Computed values

Within revTPSS, HfTi2BaO6 in P4/mmm (at a pressure of 8 GPa) is found to have a D(E) averaged from about 0.2 eV below to about 0.2 eV above E_F of 0.443 states/eV per atom.
Within DFT (PBE), Nb2MoN3 in P-3m1 is found to have a mean atomic volume of 10.6 A^3/atom.
HgCd2F6 in P-3m1 was studied in DFT-LDA, where its Hill-averaged shear modulus G_H equals 33.24 GPa, its polycrystalline Young's modulus (Hill) equals 92.03 GPa, its single-crystal elastic constant C11 equals 172.1 GPa, its single-crystal elastic constant C12 equals 105.2 GPa and its single-crystal elastic constant C13 equals 116.6 GPa.
ordered In0.25Al0.75N in Cm (ε_[010] = +3%, uniaxial) was studied in DFT (PBEsol), where its calculated E_gap equals 2.25 eV.
Within DFT-LDA, CSi3 in P-4m2 (remark: without LO-TO splitting) is found to have a maximum zone-center phonon frequency (no LO-TO splitting) of 639 cm-1.
Within DFT-LDA, NaWO3 in Pm-3m (remark: doubtful) is found to have a D(E) averaged from about 0.2 eV below to about 0.2 eV above E_F of 0.185 states/eV per atom.
Within PET-OMAD-S (machine-learned potential), B2 AlPt in Pm-3m ((001)-plane biaxial strain: -0.75%) (remark: without LO-TO splitting) is found to have a maximum zone-center phonon frequency (no LO-TO splitting) of 229 cm-1.
Measurements on unstrained FeNi3 (Pm-3m) find a saturation moment per atom of 1.183 μB (magnetic induction). Within DFT (PBEsol), FeNi3 in R-3m ((0001)-plane biaxial strain: +1.5%) is found to have a magnetization M of 1.09 μB/atom.
nickeline (NiAs) (at a pressure of 10 GPa) was studied in DFT (PBE), where its volume change equals -6.343 %.
Measurements on Bi2S3 (Pnma) find a smallest direct gap of 1.7 eV (electrodeposited film). Within PBE+D3(BJ), bismuthinite (Bi2S3) in Pnma (at the lattice parameters of Bi2Se3) is found to have a calculated minimum direct energy gap of 1.389 eV.
NbN in Fm-3m was studied in WC (remark: doubtful: it includes the strain energy of another functional's geometry), where its ΔE relative to the WC-type structure equals 164.7 meV per atom.
YGa2InN4 in P3m1 was studied in PW91, where its calculated E_gap equals 0.82 eV.
Cd3Se2Te in Cmc2_1 was studied in DFT (PBEsol), where its longest center-to-vertex distance in the Te coordination polyhedron equals 2.804 Å.
Sr2HfMnO6 in P4/mmm (on the lattice of Sr2HfTiO6) was studied in WC, where its maximum atom-resolved spin moment equals 2.688 μB.
Within r2SCAN meta-GGA, TiZrHfN3 in P3m1 ((0001)-plane biaxial strain: -1.6%) is found to have an out-of-plane strain normal to (0001) of 1.185 %.
Within DFT-LDA, TiW3SSe7 in P3m1 is found to have a D(E) averaged from about 0.4 eV below to about 0.4 eV above E_F of 0.190 states/eV per atom.
Within DFT (PBEsol), AlInO3 in R3m (ε_[0001] = -0.8%, uniaxial) is found to have a calculated E_gap of 1.95 eV.
An isolated sheet of BiSBr (in-plane strain: +1.5%, biaxial) was studied in DFT (PBEsol) (remark: doubtful), where its hole effective mass (harmonic mean over directions) equals 0.275 m0.
Within r2SCAN+rVV10, SnPb2GeF8 in P4mm is found to have a hole effective mass (harmonic mean over directions) of 2.993 m0.
Within PBEsol+D3(BJ), β-MgCl2 in P-3m1 is found to have a lowest ω_opt(Γ) (< 0 if imaginary) of 171.8 cm-1.
Within DFT (PBEsol), AlBAsSb in R3m is found to have a mean atomic volume of 20.5 A^3/atom.
When CaMg2As2 (P-3m1) is measured, a = 4.34, c = 7.13 Å (Al2CaSi2 type, X-ray diffraction) and the density is 3.4 g/cm³ (Al2CaSi2 type, X-ray density). Within DFT (PBEsol), CaMg2As2 in P-3m1 is found to have a lattice parameter a of 4.338 Å, a cell length c of 7.041 Å, a D_calc of 3.453 g/cm3, a mean nearest-neighbour distance of 2.722 Å, a min. As–1NN distance of 2.640 Å and a longest center-to-vertex distance in the As coordination polyhedron of 3.048 Å.
Within GW (G0W0@PBE), NbLaBa2O6 in Fm-3m is found to have a calculated E_gap of 4.35 eV.
Within PET-OMAD-S (machine-learned potential), NaPt2S3 in R-3m is found to have a mean atomic volume of 20.2 A^3/atom.